Crystal, Symmetry, Method, Shear modulus [GPa], Young's modulus [GPa], Poisson's ratio, Mass density [g/cm^3], Bulk modulus [GPa], A^U, expt.
BaPt2Au, R-3m, r2SCAN, 27.5, 73.9, 0.34, 11.8, 71.5, 16, -
Y2Mn2B2C, C2/m, r2SCAN, 75.4, 188, 0.25, 5.51, 126, 0.41, -
HfZnAl, Imma, r2SCAN, 92.9, 224, 0.20, 9.07, 126, 0.03, -
Zr5AgIn4, "P4/mmm, tetragonal", r2SCAN, 51.5, 132, 0.28, 7.91, 102, 0.66, -
Zr6MnAg, "I4/mmm, tetragonal", r2SCAN, 35.4, 94.3, 0.33, 6.94, 93.4, 1.3, -
Ta3P, P42/n, r2SCAN, 96.6, 254, 0.32, 14.7, 230, 0.52, density 14.746 g/cm³ (X-ray)
ordered ScIn0.2Ga0.8, "P4/mmm, tetragonal", r2SCAN, 34.7, 90.9, 0.31, 5.29, 79.8, 4.7, -
ScF3, P6/mmm, r2SCAN, 36.6, 93.9, 0.28, 2.37, 71.4, 3.0, "ScF3 (Pm-3m): density 2.53 g/cm³ (293 K), bulk modulus 60 GPa (powder, high-pressure diffraction in silicone oil)"
Ta2Ni3Pt2, "C2/m, monoclinic", r2SCAN, 88.1, 237, 0.35, 15.9, 254, 1.5, -
Zr6TiAs2, "P-62m, hexagonal", r2SCAN, 55.9, 144, 0.29, 6.71, 111, 0.61, -
ordered Cs0.5Rb1.5CdPb, "Pm, monoclinic", r2SCAN, 5.7, 14.8, 0.30, 4.81, 12.0, 1.7, -
CoAl12, "Im-3, cubic", r2SCAN, 51.7, 131, 0.27, 3.12, 95.7, 0.00, -